Calculated properties

Within HSE06 hybrid DFT, Ni₄Ag (C2/m) is found to have a cell volume per atom of 12.8 Å³ per atom.
Within r²SCAN+D4, CuSO₄ (I4̄) is found to have a cell volume per atom of 12.3 Å³ per atom. As measured, CuSO4 (Pnma) has a volume of 11.30 Å³/atom (diffraction).
TaNi6In (P4/mmm) was studied in BEEF-vdW, where its cell volume per atom equals 12.9 Å³ per atom.
Within DFT (PBEsol), BaBi₂B₂O₇ (R32) is found to have a cell volume per atom of 14.3 Å³ per atom.
TiVN (P4/nmm) was studied in r2SCAN meta-GGA, where its cell volume per atom equals 11.0 Å³ per atom.
Within r2SCAN meta-GGA, Ti3In (Pm-3m) is found to have a cell volume per atom of 17.9 Å³ per atom.
Within TM, chalcopyrite ZnGeAs2 (I-42d) is found to have a cell volume per atom of 22.2 Å³ per atom. When it is measured, the volume is 22.40 Å³/atom (diffraction).
GaAlNAs (P3m1) (at 3 GPa) was studied in HSE06 hybrid DFT, where its cell volume per atom equals 16.0 Å³ per atom.
Within HSE12s, MoRuAg (I4mm) is found to have a cell volume per atom of 15.7 Å³ per atom.
Within DFT (PBEsol), K₃RbLi₂Bi₂ (Pm) is found to have a cell volume per atom of 37.3 Å³ per atom.
Within DFT (PBEsol), RuAl₂ (Fddd) is found to have a cell volume per atom of 13.7 Å³ per atom.
B₂PSb (R3m) (uniaxially strained by +1% along [112̄0]) was studied in r2SCAN meta-GGA, where its cell volume per atom equals 14.9 Å³ per atom.
Within rVV10, W₃Se₂Te₄ (P6̄m2) is found to have a cell volume per atom of 25.5 Å³ per atom.
Na₂HgSiS₄ (I4̄2m) (uniaxially strained by -1.5% along [110]) was studied in r2SCAN meta-GGA, where its cell volume per atom equals 24.2 Å³ per atom.
Within HSE06 hybrid DFT, Nb2V3Fe (R-3m) (+3% biaxial strain in the (0001) plane) is found to have a cell volume per atom of 14.7 Å³ per atom.
Within HISS, Hf₄Zr₂TiCrN₄ (Imm2) is found to have a cell volume per atom of 14.7 Å³ per atom.
Within PET-OMat-S (machine-learned potential), MgCdZn₃S₅ (R3m) (-2% biaxial strain parallel to (0001)) is found to have a cell volume per atom of 21.3 Å³ per atom.
MgIr2Al3 (P4/mmm) was studied in DFT (PBEsol), where its cell volume per atom equals 15.4 Å³ per atom.
Na₂ThAs₂ (P3̄m1) (+2.4% biaxial strain parallel to (112̄0)) was studied in r²SCAN+SOC, where its cell volume per atom equals 27.3 Å³ per atom.
Within r²SCAN+rVV10, CdHg₄S₂Se₃ (R3m) is found to have a cell volume per atom of 27.5 Å³ per atom.
VIr₃ (Pm3̄m) was studied in HSE12+SOC, where its cell volume per atom equals 13.6 Å³ per atom. Measurements on it find a volume of 13.83 Å³/atom (diffraction).
NaAlSnS₄ (I4̄) was studied in r2SCAN meta-GGA, where its cell volume per atom equals 25.9 Å³ per atom.
FrCs₂I₃Cl₆ (C2/m) was studied in DFT (PBEsol), where its cell volume per atom equals 34.7 Å³ per atom.
Ni3In2Se2 (R-3m) (-2.25% biaxial strain in the (11-20) plane) was studied in PET-OMAD-S (machine-learned potential), where its cell volume per atom equals 16.2 Å³ per atom.
Pd₂PtAu (P4/mmm) was studied in DFT-LDA, where its cell volume per atom equals 14.9 Å³ per atom.
chalcopyrite ZnSiN₂ (-2% biaxial strain parallel to (110)) was studied in HISS, where its cell volume per atom equals 9.8 Å³ per atom.
Within r2SCAN meta-GGA, W₃Si₄ (I4/mmm) is found to have a cell volume per atom of 13.7 Å³ per atom.
Within r2SCAN meta-GGA, PbCaS2 (R-3m) is found to have a cell volume per atom of 25.1 Å³ per atom.
Within r²SCAN+D3(BJ), TaNbBi₂O₁₀ (Amm2) is found to have a cell volume per atom of 17.9 Å³ per atom.
CuHg2InTe4 (Cm) was studied in r²SCAN+SOC, where its cell volume per atom equals 32.6 Å³ per atom.
Y₄P₃Se (I4/mmm) was studied in optB86b-vdW, where its cell volume per atom equals 22.7 Å³ per atom.
Within HSE06 hybrid DFT, HgZn₃STe₃ (Amm2) is found to have a cell volume per atom of 28.1 Å³ per atom.